Computed values

## Sn4S3Se5 (Cm), Cm order with 54% unlike pairs
PBE+D3(BJ) results
calculated Eg: 0.66 eV

## Cd2AsCl (R3m), under an applied pressure of 2 GPa
PBE results
calculated Eg: 0.00 eV

## ordered Sn0.5Ge0.5O (Cmc2_1)
LDA results
calculated Eg: 1.44 eV

## Sn4S7Se (Pm), +1.5% uniaxial strain along [100]
LDA results
calculated Eg: 0.60 eV

## Ga4P2AsSb (Pm), at the lattice parameters of In4P2AsSb
PBE+D3(BJ) results
calculated Eg: 0.00 eV

## Fe2OSe (I-4m2)
LDA results
remark: not the ground state
calculated Eg: 0.00 eV

## Rb6GaAlO6 (Cm), -3.6% (001) biaxial strain
PBE results
calculated Eg: 2.58 eV

## Fe2Mn (I4/mmm), uniaxial strain ∥ [110]: -1.5%
LAK results
calculated Eg: 0.00 eV

## V6FeAu (Pm-3), +3.6% shear strain between [110] and [001]
SCAN results
calculated Eg: 0.00 eV

## Heusler Co2MnGa, uniaxial strain ∥ [110]: +0.75%
PBE results
calculated Eg: 0.00 eV
lab value: unstrained Co2MnGa (L2_1 full Heusler, Fm-3m): band gap 0 eV (metallic, no gap)

## orthorhombic GeS (Pnma)
HSE06 results
calculated Eg: 1.68 eV
lab value: band gap 1.65 eV

## Rb2CdHfSe4 (P-6m2), +1.5% biaxial strain in the (0001) plane
optB88-vdW results
calculated Eg: 0.00 eV

## Ga2AlSbAs2 (P3m1)
HSEsol results
calculated Eg: 0.43 eV

## cubic BaTiO3 (Pm-3m), +0.5% uniaxial strain along [110]
r2SCAN results
calculated Eg: 2.15 eV
lab value: unstrained BaTiO3 (Pm-3m): band gap 3.41 eV (thermal gap from high-temperature equilibrium conductivity (above 600 C), conductivity minimum vs PO2)

## V2MoO8, isolated sheet, +1% uniaxial strain along the shortest lattice vector, other dimensions fixed
PBE results
calculated Eg: 1.24 eV

## ordered CdS0.1Se0.9 (Cm), strained +4.5% in shear between [010] and [100]
optB88-vdW results
calculated Eg: 0.46 eV

## Ag6InSn (P4/mmm), uniaxial strain ∥ [001]: +1%
PBEsol results
calculated Eg: 0.00 eV

## Pt3SSe5 (R3), +1.5% (0001) biaxial strain
PBE+D3(BJ) results
calculated Eg: 0.00 eV

## BiGaS2Te (Imm2)
PBE0 results
calculated Eg: 2.35 eV

## LiWO3 (R-3c), on the lattice of LiOsO3
HSE06 results
calculated Eg: 0.00 eV

## ordered In0.5Al0.5Sb (P-4m2)
PBE+D4 results
calculated Eg: 0.53 eV

## In2GaAlO6 (P-6m2), uniaxial strain ∥ [0001]: +2.4%
HSE06@PBE results
calculated Eg: 3.36 eV

## Hf2ZrO6 (Immm), at 9 GPa
HSE06@PBE results
calculated Eg: 5.59 eV

## ordered HfSe0.75S1.25 (Cm), Cm ordering, 50% unlike pairs
HSE06 results
calculated Eg: 1.29 eV